Calculated properties

| compound | symmetry | case | measured | theory | calculated smallest direct gap [eV] |
|---|---|---|---|---|---|
| Mo3SSe5 | Cm | two-dimensional crystal, 3 monolayers | - | HSE06@PBE | 1.626 |
| NaKH2 | - | slab model of the (110) surface, thickness ≈ 10 Å, indexed as {100} in the underlying cubic cell | - | HSE06@PBE | 3.964 |
| GaInSe2 | P63mc | two-dimensional crystal, 1 monolayer | - | LDA+SOC | 1.318 |
| BaCa2Sb2 | P-3m1 | (11-20) surface, 10.2 Å film | - | DFT-LDA | 1.204 |
| orthorhombic SZO | Pnma | (001) slab, film thickness 5.8 Å | - | GGA-PBEsol | 3.430 |
| SnSiO4 | I41/amd | - | - | DFT-LDA | 1.642 |
| MoSeTe | P-3m1 | two-dimensional crystal, 4 monolayers | - | r²SCAN | 1.307 |
| In4Se3S | C2/m | two-dimensional crystal, 2 monolayers | - | PBEsol+D3 | 1.256 |
| monoclinic hafnia | - | (010) slab, film thickness 10.4 Å | bulk HfO2 (monoclinic, P21/c): smallest direct gap 5.61 eV (powder, 300 K, diffuse reflectance) | HSE03 | 2.730 |
| Al2GaP3 | Imm2 | (010) slab, film thickness 11.7 Å | - | GGA-PBE | 1.821 |
| Al2InP2As | Imm2 | (100) slab, film thickness 4.0 Å | - | GLLB-SC | 3.315 |
| HfSr2SiO6 | Fm-3m | (110) slab, film thickness 8.2 Å | - | HSE06@PBE | 2.772 |